Simulation summary

| formula | symmetry | system | observed | method | calculated band gap [eV] |
|---|---|---|---|---|---|
| CdSbO2Cl | P2_1/m, no. 11 | (010) surface plane, 10.0 Å thick film | - | vdW-DF3-opt1 | 2.5 |
| delafossite ScCuO2 | R-3m, no. 166 | (11-20) surface plane, 4.8 Å thick film | bulk ScCuO2 (3-layer polytype, R-3m): optical gap 3.88 eV (powder, UV-vis absorption spectra) | r²SCAN | 2.3 |
| Sc5Rh6Ga | Immm, no. 71 | - | - | r2SCAN+SOC | 0.0 |
| Zr2Si | P-62m | - | Zr2Si (tetragonal, I4/mcm): band gap 0 eV (metallic, no gap) | AM05 | 0.0 |
| Hf5SSe8Te | Cm, no. 8 | 2D slab, 2L | - | HSE06+D3 | 1.1 |
| WRuCu2Al6 | Amm2 | (010) surface, 4.3 Å film | - | HSE06 | 0.0 |
| Pt4Cu5 | I4/mmm | - | - | vdW-DF-C09 | 0.0 |
| Cu2ZnSiSe2Te2 | Fmm2, no. 42 | - | - | LAK | 0.6 |